Simulation summary

Calculations on Heusler TbPd2In with r2SCAN yield an E_f of -0.88 eV atom⁻¹.
With r2SCAN, we obtain for BaMn2Sb2 (I4/mmm, No. 139) an E_f of -0.75 eV atom⁻¹.
Calculations on LiSc2Ru (Fm-3m, No. 225) with r2SCAN yield an E_f of -0.34 eV atom⁻¹.
Calculations on NaLi2TaS4 (I-42m, No. 121) with r2SCAN yield an E_f of -1.35 eV atom⁻¹.
With r2SCAN, we obtain for NaHg2InO4 (C2/m, No. 12) an E_f of -1.12 eV atom⁻¹.
Calculations on RbLiHfTe3 (Cmcm, No. 63) with r2SCAN yield an E_f of -1.15 eV atom⁻¹.
With PBEsol, we obtain for Hf4Al3Pb (Pmm2, No. 25) an E_f of -0.25 eV atom⁻¹.
With r2SCAN+rVV10, we obtain for SrCdAsF (P4/nmm) an E_f of -2.08 eV atom⁻¹.
With r2SCAN, we obtain for RhAs3 (Im-3, No. 204) an E_f of -0.49 eV atom⁻¹.
Measurements on GeTe (R3m) find a formation enthalpy of -49.5 kJ/mol (powder, 298 K). Calculations on GeTe (Pmc21) with r2SCAN+D4 yield an E_f of -0.03 eV atom⁻¹.
With r2SCAN+U, we obtain for AgMnIO6 (R3, No. 146) an E_f of -0.82 eV atom⁻¹.
Calculations on NaBaP (P-62m, No. 189) with r2SCAN yield an E_f of -0.98 eV atom⁻¹.
Calculations on SrSnGeSe4 (Cc) with r2SCAN+rVV10 yield an E_f of -0.95 eV atom⁻¹.
Calculations on Y2Br2Cl (C2/m, No. 12) with HSE06+D3 yield an E_f of -1.91 eV atom⁻¹.
Calculations on CsCuS (Cmcm, No. 63) with r2SCAN+rVV10 yield an E_f of -0.89 eV atom⁻¹.
With r2SCAN, we obtain for HfTa3C4 (R-3m, No. 166) an E_f of -0.81 eV atom⁻¹.
With r2SCAN+rVV10, we obtain for Rb2Te5 (C2/m) an E_f of -0.64 eV atom⁻¹.
With optB86b-vdW, we obtain for Li4AgI (R-3m) an E_f of -0.44 eV atom⁻¹.
Calculations on RbYSe4 (P4/nbm, No. 125) with r2SCAN+rVV10 yield an E_f of -1.37 eV atom⁻¹.
With r2SCAN+rVV10, we obtain for K8Li6Be6SiF30 (P3, No. 143) an E_f of -3.35 eV atom⁻¹.
With r2SCAN, we obtain for Li7Cu4Si4 (P-4m2) an E_f of -0.23 eV atom⁻¹.
Calculations on Ga2Te11(NH2)2 (P1, No. 1) with HSE06+D3 yield an E_f of -0.21 eV atom⁻¹.
With r2SCAN, we obtain for Ca3ErGa2 (Pmc21, No. 26) an E_f of -0.44 eV atom⁻¹.
Calculations on YPtGe2 (Immm) with r2SCAN yield an E_f of -0.94 eV atom⁻¹.
Calculations on NiPtGe (P4/nmm, No. 129) with r2SCAN yield an E_f of -0.37 eV atom⁻¹.
Calculations on Na2PtH4 (I4/mmm, No. 139) with r2SCAN yield an E_f of -0.44 eV atom⁻¹.
Calculations on Sc2PH2 (P-3m1) with r2SCAN yield an E_f of -1.09 eV atom⁻¹.
Calculations on BaCa3Hg4 (P4/mmm, No. 123) with r2SCAN yield an E_f of -0.59 eV atom⁻¹.
With r2SCAN, we obtain for NaF3 (Pnnm, No. 58) an E_f of -1.49 eV atom⁻¹.
With r2SCAN, we obtain for Cr4ZnB4 (Immm, No. 71) an E_f of -0.33 eV atom⁻¹.
With r2SCAN, we obtain for YCd4O(BO3)3 (Cm, No. 8) an E_f of -2.25 eV atom⁻¹.
Calculations on Ag2TeO3 (Cm, No. 8) with r2SCAN yield an E_f of -0.61 eV atom⁻¹.